First-principles data

Calculations on the (110) surface of TaMn2Ge [Fm-3m] (4.2 Å film) with hybrid DFT (HSE06) (remark: doubtful: it includes the strain energy of another functional's geometry) yield a surface formation energy of 1.58 J/m2.
Calculations on a (010)-oriented PbBiO₂F surface [#11] (thickness t = 7.7 Å) with r2SCAN+rVV10 yield an E_vac − E_CBM of 2.04 eV.
With hybrid DFT (HSE06), we obtain for a sheet of Bi2S2Se an E_vac − E_CBM of 5.22 eV.
Calculations on a (001)-oriented BiGaO₃ surface [#14] (thickness t = 11.3 Å) with mBEEF yield an E_vac − E_CBM of 2.68 eV.
Calculations on Zr₆Al₂P [#189] with MACE-MPA-0 (machine-learned potential) yield a C44 of 67.69 GPa, an isotropic Poisson ratio (VRH) of 0.294, a speed of sound (longitudinal, polycrystalline) of 5.420 km s⁻¹, a shear sound speed (polycrystalline) of 2.928 km s⁻¹ and a Debye temperature (elastic) of 358.7 K.
With DFT (r2SCAN), we obtain for Mn substituting for Ti (next to 5 C and 1 N) in TiNbCN [C2/m] (1 in 12) a substitutional energy of 3.01 eV.
Calculations on Mg_Zn[0] in Mg₂ZnN₂ [#12] (40-site supercell, all Δμ = 0 relative to the elemental phases) with PET-MAD-S 1.6 (machine-learned potential) yield a formation energy E_f of -0.88 eV.
Calculations on the (110) surface of Ni3Ga2Al [P4/mmm] (6.1 Å film) with hybrid DFT (HSE06) (remark: doubtful: it includes the strain energy of another functional's geometry) yield a surface formation energy of 1.44 J/m2.
With DFT (r2SCAN), we obtain for SrZnO₂ (strontium zinc oxide) [#62] a mean atomic volume of 13.8 Å³ per atom. Measurements on SrZnO2 (Pnma) find a volume of 13.90 Å³/atom (diffraction).
With vdW-DF2, we obtain for the (11-20) surface of CaY2Te3 [P-3m1] (10.9 Å film) a work function Φ of 3.36 eV.
Calculations on Va_Sb[0] in Zr₄AlC₂Sb [#187] (32-site supercell, all Δμ = 0 relative to the elemental phases) with LAK (remark: doubtful: it includes the strain energy of another functional's geometry) yield a formation energy E_f of 1.46 eV.
With DFT (PBEsol), we obtain for C_N in Hf₄InGaN₂ [#187] (1/8 substitution) a substitutional energy of 1.30 eV.
Calculations on the (112̄0) surface of CsBrF₆ (cesium hexafluorobromate) [#166] (thickness t = 5.8 Å) with PET-MAD-S 1.6 (machine-learned potential) yield a surface formation energy of 0.13 J/m2.
With DFT (PBEsol), we obtain for Nb2RuSi2 [P4/mbm] a lowest zone-centre optic mode frequency (negative when imaginary) of 135.2 cm-1.
With WC, we obtain for Sn_Sb (site 3 of 3) in Al₈As₅Sb₃ [#1] (1/6 substitution) (remark: doubtful: it includes the strain energy of another functional's geometry) a substitutional energy of 1.12 eV.
With DFT (r2SCAN), we obtain for a (100)-oriented Nb₅Bi surface [#65] (thickness t = 4.6 Å) (remark: doubtful) a density of states within about 0.2 eV of the Fermi energy of 0.811 states/eV per atom.
Calculations on a (100)-oriented Sr₂CuFeO₃S surface [#129] (thickness t = 7.7 Å) with HSE03 (remark: doubtful: a reported test of magnetic order or of stability may not show what is said of it) yield a calculated Eg of 1.17 eV.
With Stillinger-Weber (force field), we obtain for Cd₃ZnS₃Te [#156] a B0 of 70 GPa.
Calculations on a (010)-oriented ScBiS₂ surface [#15] (thickness t = 3.6 Å) with r2SCAN+SOC yield a VBM depth below vacuum of 5.55 eV.
With HSE12s, we obtain for the (100) surface of Au3Cu [I4/mmm] (7.9 Å film) a work function Φ of 4.63 eV.
Calculations on Va_Ta[0] in TiTaMo₂ [#123] (32-site supercell, all Δμ = 0 relative to the elemental phases) with DFT (r2SCAN) yield a formation energy E_f of 3.70 eV.
Calculations on a (010)-oriented K₂PbSSe surface [#11] (thickness t = 8.6 Å) with DFT (PBEsol) yield a surface formation energy of 0.18 J/m2.
With DFT (PBEsol), we obtain for the (11-20) surface of Sr2NiGe [R3m] (10.5 Å film) a calculated Eg of 0.00 eV.
With hybrid DFT (HSE06), we obtain for Nb substituting for Ta in TaRhNiZn [I-4m2] (1 in 8) a substitutional energy of 0.16 eV.